r2SCAN+rVV10 run on ZrRhCu2 (I4/mmm, No. 139) finished: shear modulus = 52 GPa, Young's modulus = 141 GPa
r2SCAN run on CrFeCo4Al2 (R-3m, No. 166) finished: shear modulus = 116 GPa, Young's modulus = 293 GPa
PBEsol run on gamma-Cu5Zn8 finished: shear modulus = 71 GPa, Young's modulus = 179 GPa; vs observed: Cu5Zn8 (I-43m): Young's modulus 186.8 GPa (polycrystal, film, nanoindentation)
r2SCAN+rVV10 run on GeC6As2H18Cl4 (P2_1/c, No. 14) finished: shear modulus = 6 GPa, Young's modulus = 16 GPa
r2SCAN run on TbHf15Ti16Al16 (P-3m1, No. 164) finished: shear modulus = 76 GPa, Young's modulus = 185 GPa
r2SCAN+rVV10 run on RbSmS2 (R-3m, No. 166) finished: shear modulus = 29 GPa, Young's modulus = 71 GPa
r2SCAN run on CrPd5PtTe2 (I4mm) finished: shear modulus = 35 GPa, Young's modulus = 95 GPa
r2SCAN run on Ti3Te2 (I4/mmm, No. 139) finished: shear modulus = 25 GPa, Young's modulus = 62 GPa
r2SCAN run on pyrochlore lutetium hafnate (Fd-3m, No. 227) finished: shear modulus = 103 GPa, Young's modulus = 261 GPa
r2SCAN run on Zr7Ta8WC16 (P-1, No. 2) finished: shear modulus = 208 GPa, Young's modulus = 504 GPa
r2SCAN run on Li3FeCr2O6 (C2/m, No. 12) finished: shear modulus = 84 GPa, Young's modulus = 208 GPa
r2SCAN+rVV10 run on Cu8Hg3IrSi4Te8Se8 (C2, No. 5) finished: shear modulus = 23 GPa, Young's modulus = 62 GPa